Simulation summary

compound & symmetry & system & method & remark & result & experiment \\
\hline
LaYSc$_2$O$_6$ & Cm, no. 8 & (010) slab, 5.2 Å thick layer & SevenNet-l3i5 (machine-learned potential) & - & surface formation energy 1.13 J/m2 & - \\
LaPd$_3$Se$_4$ & Pm$\bar{3}$n, no. 223 & Pd$_{Se}^{0}$ center, 32-atom cell, chemical potentials of the pure elements & MACE-MPA-0 (machine-learned potential) & - & E$_{form}$ 2.02 eV & - \\
hexagonal ZnS & - & N$_{S}$ center, 1 of 18 replaced & PET-MAD-S 1.6 (machine-learned potential) & - & energy of substitution 3.07 eV & - \\
marcasite-type RuSb$_2$ & Pnnm, no. 58 & (100) slab, 6.0 Å thick layer & PET-OMat-S (machine-learned potential) & - & surface formation energy 1.53 J/m2 & - \\
PtCu$_2$ & C2/m, no. 12 & (100) slab, 11.9 Å thick layer & GGA-PBE & - & vacuum work function 4.88 eV & - \\
D022-TiGa$_3$ & - & (100) slab, 7.6 Å thick layer & PET-OMat-S (machine-learned potential) & - & surface formation energy 1.35 J/m2 & - \\
Mg$_2$Hg & Pnma, no. 62 & - & GGA-PBE & - & mean density of states in a window of roughly ±0.4 eV centred on E$_F$ 0.326 states/eV per atom & - \\
Se$_2$S & C2, no. 5 & - & PBE+D3(BJ) & - & cell volume per atom 23.9 Å3/atom & - \\
Hf2SnS6 & P-3m1 & Cl substituting for S (site 3 of 3), 1 in 24 & PBE+D3(BJ) & doubtful & net spin magnetization integrated over the cell 0.161 μ_B; largest local magnetic moment (spin contribution) 0.024 μ_B & - \\
HfSnGe$_2$O$_8$ & P2/m, no. 10 & - & DFT-LDA & - & direction-averaged hole mass m$_h$ (harmonic mean) 1.485 mₑ & - \\
α-GeTe & R3m & (11-20) surface, 10.4 Å film & HSE06@PBE & - & calculated minimum direct band gap 1.188 eV & - \\
HfZrTiWSi8 & P2 & - & SCAN & doubtful: it includes the strain energy of another functional's geometry & enthalpy of mixing ΔH$_{mix}$ from the C222 end members Hf$_2$TiWSi$_8$ and Zr$_2$TiWSi$_8$ 0.312 meV atom⁻¹ & - \\
α-quartz GeO$_2$ & P3$_2$21, no. 154 & N$_{O}$ center, dopant: N, 5.56% & HSE06@PBE & - & calculated gap between the highest occupied and lowest unoccupied levels 3.215 eV; net spin magnetization integrated over the cell 1 μ_B; largest local magnetic moment (spin contribution) 0.308 μ_B & - \\
SrMgSe2 & P4/mmm & (110) surface, 8.9 Å film & HSE06@PBE & - & electron affinity (EA) 3.29 eV & - \\
SrCaCd$_2$Br$_8$ & - & 2D form & GGA-PBE & - & ionization energy 7.40 eV & - \\
t-ZrO$_2$ & - & V$_{Zr}^{0}$ center, 24-atom host supercell & r²SCAN & - & net spin magnetization integrated over the cell 4 μ_B; largest local magnetic moment (spin contribution) 0.681 μ_B & - \\
In$_2$Ga$_4$SeS$_5$ & - & V$_{S}^{0}$ center (site 1 of 5) in a sheet, 36-atom cell, chemical potentials of the pure elements & PBE+D3 & doubtful: it includes the strain energy of another functional's geometry & E$_{form}$ 3.23 eV & - \\
GaAl$_2$P$_2$As & P3m1, no. 156 & (11$\bar{2}$0) slab, 7.8 Å thick layer & HSE06@PBE & - & calculated minimum direct band gap 2.170 eV & - \\
AuAlAsBr & Cc, no. 9 & - & GGA-PBE & doubtful: it includes the strain energy of another functional's geometry & ΔE$_f$ -0.39 eV/atom & - \\
PtNiSi2 & Pmc21 & - & GGA-PBEsol & - & cell volume per atom 13.3 Å3/atom & - \\
TaWS$_2$Se$_2$ & P$\bar{6}$m2, no. 187 & Br$_{S}$ center, 1 of 8 replaced & PBE+D3(BJ) & - & length of lattice vector a 3.294 Å; lattice parameter c 12.37 Å; average nearest-neighbor distance at the 3-coordinate dopant site 2.627 Å; ΔV$_{atom}$/V$_{atom}$ 0.295 % & - \\
Pb$_5$Sb & R32, no. 155 & (10$\bar{1}$0) slab, 5.2 Å thick layer & DFT-LDA & doubtful: it includes the strain energy of another functional's geometry & surface formation energy 0.48 J/m2 & - \\
Pd2Si & P-62m & (10-10) surface, 11.2 Å film & PET-MAD-S 1.6 (machine-learned potential) & - & surface formation energy 1.62 J/m2 & - \\
Fe$_3$Ge & Pm$\bar{3}$m, no. 221 & - & GGA-PBE & - & mean density of states in a window of roughly ±0.4 eV centred on E$_F$ 0.796 states/eV per atom; near-E$_F$ spin polarization -43.86 %; largest local magnetic moment (spin contribution) 2.211 μ_B & ordered moment 2.2 μB (for Fe, magnetization and Mossbauer spectroscopy) \\
w-BN & - & - & GGA-PBE & - & calculated minimum direct band gap 8.226 eV & BN (hexagonal (layered), P63/mmc): smallest direct gap 6.42 eV (film, 300 K, photocurrent excitation spectroscopy) \\
InB$_2$N$_3$ & P3m1, no. 156 & Ge$_{In}$ center (site 2 of 2), 1 of 8 replaced & MACE-MPA-0 (machine-learned potential) & - & energy of substitution -2.21 eV & - \\
Ta$_2$O$_5$ & Cmmm, no. 65 & (010) slab, 6.5 Å thick layer & GGA-PBE & - & electron affinity (EA) 3.85 eV & Ta2O5 (phase not stated): electron affinity 3.2 eV \\
ScInAlN$_3$ & P3m1, no. 156 & (11$\bar{2}$0) slab, 9.4 Å thick layer & revPBE & doubtful: it includes the strain energy of another functional's geometry & surface formation energy 1.83 J/m2 & - \\
WSeTe & Pm, no. 6 & 2D form, 2-layer & r2SCAN+D3(BJ) & - & average nearest-neighbor distance 2.593 Å; height difference Δz between the highest and lowest atoms 10.61 Å; mean spacing of neighbouring layers 6.904 Å & - \\
H-phase Ti$_2$AlN & - & Zn$_{Al}$ center, 1 of 8 replaced & r²SCAN & - & energy of substitution 0.62 eV & - \\
LuScPt$_2$Bi$_2$ & R3m, no. 160 & - & PET-OMAD-S (machine-learned potential) & without LO-TO splitting & ω$_{max}$(Γ) 215 1/cm & - \\
cubic Na$_3$SbSe$_4$ & - & As$_{Se}$ center, 1 of 16 replaced & PBE+D3(BJ) & - & calculated widest gap in the density of states around E$_F$ 0.395 eV; calculated gap between the highest occupied and lowest unoccupied levels 0.000 eV & - \\